Simulation summary

tetragonal Cs2GeCl5Br (I4mm, no. 107) by r²SCAN+D3(BJ) -> computed energy band gap 2.36 eV
rhombohedral ordered Ga0.25Al0.75Sb0.25As0.75 (R3m, no. 160), uniaxial strain ε = -1.2% along [1-100] by DFT (r2SCAN) -> mean lateral strain ε_lat 0.286 %
α-cristobalite SiO2 by HSEsol -> computed direct band gap 7.384 eV [observed: SiO2 (P42/mnm): optical gap = 8.75 eV (single crystal, 290 K, optical absorption threshold)]
tetragonal YLi5F8 (I-4m2, no. 119) by SevenNet-l3i5 (machine-learned potential) -> bulk elastic modulus 67 GPa
trigonal In2AlNSb2 (P3m1, no. 156) by PET-OMat-S (machine-learned potential) -> volume 26.7 Å3/atom
rhombohedral Y2VPt3 (R-3m, no. 166) by DFT (r2SCAN) -> total magnetic moment per atom 0.42 μB/atom
HgBr2 (P3m1) by DD-RSH-CAM -> computed direct band gap 3.551 eV [observed: HgBr2 (Cmc21): band gap = 3.6 eV]
tetragonal InGa2P3 (I-4m2, no. 119), (001) in-plane biaxial strain of +2.4% by PBEsol+D3 -> volume 22.2 Å3/atom
trigonal PbSi3Ge4 (P3m1, no. 156) by r²SCAN+SOC -> electronic DOS in a window of about ±0.2 eV centered on the Fermi energy 0.133 states/eV per atom
orthorhombic Mg2GaPN4 (Pmn21, no. 31), (001) in-plane biaxial strain of +0.8% by M05 -> computed energy band gap 5.15 eV
monoclinic Rb2LaBiTeS3 (Pm, no. 6) by DFT (r2SCAN) -> highest Γ-point phonon frequency of the simulation cell 243.7 cm-1, E_mix (ref. Rb2LaBiTe4 and Rb2LaBiS4, both P2/m) 12.94 meV/atom
trigonal TaV3In2C2 (P3m1, no. 156) by DFT (r2SCAN) -> enthalpy of formation -0.46 eV atom⁻¹
MgPd3Ag2 (P-3m1) by EAM (force field) -> minimum optical phonon frequency ω_min at the Γ point (imaginary modes negative) 55.99 cm-1
KBe4As3 (P4/mmm) by hybrid DFT (HSE06) -> computed direct band gap 1.568 eV
WTaAl6 (C2/m) by HISS -> electronic DOS in a window of about ±0.2 eV centered on the Fermi energy 0.297 states/eV per atom
orthorhombic In5GaP4Sb2 (C222, no. 21), uniaxial strain ε = -0.5% along [010] by DFT-PBEsol -> volume 27.2 Å3/atom